## MnInGe [I4mm, tetragonal]
r2SCAN results
net magnetic moment: 1.08 μB per atom

## YNi2TaO6 [R3]
PBEsol+U results
net magnetic moment: 0.00 μB per atom

## Cs2CrClBr5 [I4mm, tetragonal], spins alternating (101) planes
HSE06 results
net magnetic moment: 0.00 μB per atom

## Co2Pt2NiAl5 [Amm2, orthorhombic]
vdW-DF-cx results
net magnetic moment: 0.05 μB per atom

## Cr4Zn2CP [P-3m1]
BLYP results
remark: doubtful
net magnetic moment: 0.02 μB per atom

## LiCa2RuO6 [I4/m, tetragonal], +1.6% uniaxial strain along [110]
HSE06 results
net magnetic moment: 0.10 μB per atom

## CoPd3Ge2 [P3m1, trigonal]
PBEsol results
net magnetic moment: 0.12 μB per atom

## UIr3B2 [P6/mmm, hexagonal], +1.5% uniaxial strain along [0001], other dimensions held
OFR2 results
net magnetic moment: 0.34 μB per atom

## LuCrO4 [I41/amd], spins ferromagnetic
r2SCAN results
net magnetic moment: 0.17 μB per atom

## V2InO6 [C2/m, monoclinic], +2.25% biaxial strain in the (001) plane, other dimensions held
r2SCAN results
net magnetic moment: 0.11 μB per atom

## Fe3Pt8 [C2/m, monoclinic]
PBEsol+SOC results
net magnetic moment: 1.02 μB per atom

## GeRhF6 [R-3, rhombohedral]
LDA results
net magnetic moment: 0.13 μB per atom

## MnCoGe [I4mm]
HSE06 results
remark: doubtful: it relaxed to a cell whose proportions differ from the given one's by over 8%
net magnetic moment: 2.00 μB per atom
observed: MnCoGe (orthorhombic TiNiSi-type, Pnma): saturation moment per atom 1.287 μB (literature measurement)

## BaVO3 [Pm-3m, cubic], -1.5% uniaxial strain along [111]
PBEsol results
remark: doubtful
net magnetic moment: 0.06 μB per atom

## manganese aluminum [Pm-3m, cubic], +1% biaxial strain in the (110) plane
r2SCAN results
net magnetic moment: 1.61 μB per atom

## Hf4Mn [Ibam, orthorhombic], -1% biaxial strain in the (001) plane
PBEsol results
net magnetic moment: 0.07 μB per atom